B1 BaS; MACE-MPA-0 (machine-learned potential) (remark: without LO-TO splitting); top optical phonon 139 cm⁻¹ [measured: highest zone-centre phonon 150 cm⁻¹ (infrared reflection TO mode)]
AgZr2 in I4/mmm, on the lattice of CuZr2; PET-OMat-S (machine-learned potential) (remark: without LO-TO splitting); top optical phonon 233 cm⁻¹
delafossite CuRhO2 in R-3m, +3% biaxial strain in the (0001) plane; GGA-PBEsol (remark: without LO-TO splitting); top optical phonon 698 cm⁻¹
rhombohedral CdInAlO4 in R3m; SevenNet-0+D3(BJ) (machine-learned potential) (remark: without LO-TO splitting); top optical phonon 634 cm⁻¹
Pb3SnC2 in P-3m1; PET-OMat-S (machine-learned potential) (remark: doubtful: it relaxed to a cell whose proportions differ from the given one's by over 8%; without LO-TO splitting); top optical phonon 1550 cm⁻¹
trigonal Sc2InGaO6 in P-3m1, ε_biax = -2% in the (0001) plane; GGA-PBEsol (remark: without LO-TO splitting); top optical phonon 724 cm⁻¹
BaO2 in Cmcm; GGA-PBEsol (remark: without LO-TO splitting); top optical phonon 891 cm⁻¹ [measured: BaO2 (I4/mmm): highest zone-centre phonon 843 cm⁻¹ (powder, Raman)]
CuPt-ordered GaInAs2 in R3m; GGA-PBEsol (remark: without LO-TO splitting); top optical phonon 246 cm⁻¹
rock-salt HfC in Fm-3m; DFT-LDA (remark: without LO-TO splitting); top optical phonon 462 cm⁻¹
orthorhombic BaSc2TiO6 in Imm2; MACE-MPA-0+D3(BJ) (machine-learned potential) (remark: without LO-TO splitting); top optical phonon 713 cm⁻¹
trigonal In2AsSb in P3m1; WC (remark: without LO-TO splitting); top optical phonon 207 cm⁻¹
rhombohedral Ti4NbN5 in R-3m; PET-OMAD-S (machine-learned potential) (remark: without LO-TO splitting); top optical phonon 616 cm⁻¹